[HISS] orthorhombic MoAl2 (#59): cell volume per atom = 15.2 Å³ per atom
[LAK] rhombohedral Y2InP (#166): cell volume per atom = 27.3 Å³ per atom
[optB88-vdW] Zn4O3S (I-42m), at 8 GPa: cell volume per atom = 13.2 Å³ per atom
[r²SCAN] trigonal Pt3CuAl2 (#156): cell volume per atom = 14.7 Å³ per atom
[MACE-MPA-0 (machine-learned potential)] monoclinic Li2AcAlSe3S (#8): cell volume per atom = 23.5 Å³ per atom
[HSE] orthorhombic ordered Ga0.5Al0.5As0.5Sb0.5 (#26): cell volume per atom = 25.9 Å³ per atom
[r2SCAN+D3(BJ)] orthorhombic ordered Mg0.25Cd0.5Hg0.25S (#38): cell volume per atom = 24.5 Å³ per atom
[DFT-LDA] KCl (P63/mmc): cell volume per atom = 35.2 Å³ per atom; vs observed: KCl (Fm-3m): volume 30.94 Å³/atom (diffraction)
[r2SCAN+D3(BJ)-ATM] orthorhombic Ca2PdO4 (#65): cell volume per atom = 14.1 Å³ per atom
[HSE] orthorhombic Sr2Mg2HfScAu4 (#21): cell volume per atom = 24.6 Å³ per atom
[rev-vdW-DF2] berndtite (tin disulfide) (#164): cell volume per atom = 23.1 Å³ per atom
[MS-B86bl] InZr3 (I4/mmm): cell volume per atom = 22.4 Å³ per atom; vs observed: InZr3 (Pm-3m): volume 22.18 Å³/atom (diffraction)
[r²SCAN] rhombohedral AgTlSe2 (#166): cell volume per atom = 23.4 Å³ per atom; vs observed: AgTlSe2 (P-31m): volume 28.01 Å³/atom (diffraction)
[PET-MAD-S 1.6 (machine-learned potential)] InAl2GaAsBi3 (Pm), at 1 GPa: cell volume per atom = 30.4 Å³ per atom
[r²SCAN] trigonal barium disilicide (#164): cell volume per atom = 25.6 Å³ per atom; vs observed: volume 25.20 Å³/atom (diffraction)
[PET-MAD-S 1.6 (machine-learned potential)] monoclinic ordered LiScSe1.5Te0.5 (#5): cell volume per atom = 28.2 Å³ per atom
[PET-OMAD-S (machine-learned potential)] WRuRhPt (Pmmm): cell volume per atom = 14.2 Å³ per atom
[PBEsol+D3] monoclinic thionyl chloride (SOCl2) (#11) (remark: doubtful: it relaxed to a cell whose proportions differ from the given one's by over 8%): cell volume per atom = 22.4 Å³ per atom
[BEEF-vdW] Mg2SnSiAs4 (I-4): cell volume per atom = 26.6 Å³ per atom
[optPBE-vdW] MgZnY4O8 (F-43m): cell volume per atom = 14.6 Å³ per atom
[r2SCAN+SOC] CuAl2-type Ta2Ni (#140), biaxially strained by -3% in the (001) plane: cell volume per atom = 14.9 Å³ per atom; vs observed: unstrained Ta2Ni (I4/mcm): volume 15.69 Å³/atom (diffraction)
[MS-B86bl] monoclinic In3AlN3P (#8): cell volume per atom = 16.5 Å³ per atom
[EAM (force field)] monoclinic TiNiPt3 (#8): cell volume per atom = 14.4 Å³ per atom
[HSE] monoclinic Sr3Al2As3P (#5), -2.4% uniaxial deformation along [100]: cell volume per atom = 26.1 Å³ per atom
[MACE-MPA-0 (machine-learned potential)] cubic MgNbAl4 (#216): cell volume per atom = 16.3 Å³ per atom
[GGA-PBEsol] monoclinic Zr5TaAl3C3 (#8): cell volume per atom = 16.4 Å³ per atom
[SCAN] hexagonal scandium phosphide (ScP) (#194): cell volume per atom = 19.1 Å³ per atom; vs observed: ScP (Fm-3m): volume 18.74 Å³/atom (diffraction)
[GGA-PBEsol] rhombohedral CuMn2SnO6 (#146): cell volume per atom = 10.3 Å³ per atom
[r2SCAN+D3(BJ)] monoclinic HfTeSe (#12), biaxially strained by +0.75% in the (100) plane: cell volume per atom = 28.6 Å³ per atom
[SevenNet-0 (machine-learned potential)] Hf2Ti2C3 (I4/mmm): cell volume per atom = 13.0 Å³ per atom
[DFT-LDA] orthorhombic NbW2Mo3 (#38): cell volume per atom = 15.5 Å³ per atom
[PBEsol+D3(BJ)] Ga2PSb (Cm): cell volume per atom = 23.6 Å³ per atom